Compound & Space group & System & Method & Remark & Computed band gap [eV] & measured \\
\hline
triclinic Al1 Ga1 In4 N4 Sb2 & P1 & - & HSE06 & - & 0.00 & - \\
TiZrGe & Pmm2 & - & HSE06 & - & 0.00 & - \\
tetragonal Cu2 Hg1 Se4 Si1 & I$\bar{4}$2m & - & HISS+SOC & - & 1.46 & - \\
orthorhombic Ca1 Cd1 Cu4 O6 & Pmm2 & - & HISS & - & 0.00 & - \\
monoclinic Cu2 Mg1 O4 Si1 & C2/m & - & HSE06 & - & 2.80 & - \\
CdZn3S3Te & P3m1 & at 1 GPa & OFR2 & - & 0.38 & - \\
cubic Te1 Zn1 & F$\bar{4}$3m & -1.5% biaxial strain parallel to (001) & r²SCAN & - & 1.81 & unstrained Te1 Zn1 (F-43m): band gap 2.26 eV \\
orthorhombic Cd2 Mg2 S1 Se2 Te1 & Amm2 & - & GGA-PBEsol & - & 0.99 & - \\
tetragonal Ag3 P1 Y1 & P4mm & in the unit cell of YPt$_3$P & HSE06 & - & 0.00 & - \\
tetragonal Ag1 Cr2 O8 Sc1 & I$\bar{4}$m2 & at a pressure of 5 GPa & HSE06 & - & 1.81 & - \\
rhombohedral Li7 O6 Ta1 & R3 & +1.2% biaxial strain parallel to (0001) & HSE06 & - & 5.62 & - \\
rhombohedral I6 In1 Na3 & R$\bar{3}$ & - & HSE06 & - & 2.49 & - \\
alpha-VIr & - & - & SG4 & - & 0.00 & - \\
rhombohedral Al1 Cs1 H1 Sb1 & R3m & in the unit cell of RbAlSbH & HSE06 & - & 2.45 & - \\
tetragonal Al1 Ga3 N4 & I$\bar{4}$2m & under uniaxial strain of -1.5% in the [001] direction & B1WC & - & 3.52 & Al1 Ga3 N4 (alloy, P63mc): band gap 3.95 eV (film, 106 nm, 300 K, spectroscopic ellipsometry) \\
hexagonal Ag1 Rb1 Se1 & P6$_3$/mmc & - & MN15 & - & 2.28 & - \\
tetragonal Ba2 F6 Mg1 & I4/mmm & +1.5% biaxial strain parallel to (001) & B1WC & - & 8.66 & - \\
trigonal Re1 S3 Te1 W1 & P3m1 & shear strain of +3.38% between the [0001] and [1$\bar{1}$00] directions & r²SCAN+D3(BJ) & - & 0.00 & - \\
Mg2CdZn2S5 & I-4m2 & -1.5% biaxial strain in the (001) plane & HSE06 & - & 3.39 & - \\
monoclinic Ag2 C1 O3 & P2$_1$/m & - & LAK & - & 0.96 & band gap 2.5 eV (monoclinic) \\
monoclinic O3 Ti2 Zr4 & C2/m & - & PBEsol+DMFT & - & 0.00 & - \\
tetragonal Ca1 Cu1 Si3 & I4mm & in the unit cell of CaPtSi$_3$ & HSE06 & - & 0.00 & - \\
cubic Al1 Sb1 & F$\bar{4}$3m & shear strain of +2.25% between the [110] and [001] directions & AM05 & - & 1.09 & unstrained Al1 Sb1 (sphalerite, F-43m): band gap 1.6 eV (298 K) \\
tetragonal Ge7 Si1 & P$\bar{4}$m2 & - & GFN1-xTB (tight binding) & doubtful: the gap is so narrow that the bands may be crossed or inverted & 0.06 & - \\